Crystal & Space group & System & experiment & Theory & Remark & Formation energy [eV/atom] \\
\hline
tetragonal ordered Hf$_{0.5}$Zr$_{0.5}$GeO$_{4}$ & #82 & - & - & r2SCAN & doubtful: it includes the strain energy of another functional's geometry & -2.86 \\
tetragonal AgTi$_{2}$ & #139 & - & formation enthalpy = -6.901 kJ/mol (powder, direct synthesis calorimetry) & PET-MAD-S 1.6 (machine-learned potential) & - & -0.05 \\
rhombohedral Sb$_{2}$SeTe$_{2}$ & #160 & 2D sheet, 1 layer & - & r²SCAN+D3(BJ) & - & -0.10 \\
Tl2NiSnTe4 & I-42m & - & - & PET-OMat-S (machine-learned potential) & doubtful: it relaxed to a cell whose proportions differ from the given one's by over 8% & -0.15 \\
trigonal Zr$_{6}$C$_{5}$N & #162 & - & - & LDA & doubtful: it includes the strain energy of another functional's geometry & -1.05 \\
orthorhombic Co$_{2}$W$_{2}$BP & #31 & - & - & PW91 & doubtful: it includes the strain energy of another functional's geometry & -0.41 \\
covellite cupric sulfide & #194 & - & formation enthalpy = -53.1 kJ/mol, or -0.275 eV/atom (298 K) & PBE+D4 & doubtful: it includes the strain energy of another functional's geometry & -0.27 \\
NbTaPdS$_{6}$ & - & 2D sheet & - & PET-OMAD-S (machine-learned potential) & - & -0.90 \\
tetragonal ordered In$_{0.75}$Ga$_{0.25}$Te & #121 & - & - & PET-OMAD-S (machine-learned potential) & - & -0.26 \\
Te4TiGeO12 & P-1 & - & - & PBEsol & - & -1.55 \\
3R-tantalum(IV) sulfide & - & - & TaS2 (P63/mmc): formation enthalpy = -354 kJ/mol (powder, Kubaschewski's thermochemical tables) & PBE+D3(BJ) & - & -1.17 \\
orthorhombic ordered PtGe$_{0.5}$Si$_{0.5}$ & #31 & - & - & LDA & doubtful: it includes the strain energy of another functional's geometry & -0.58 \\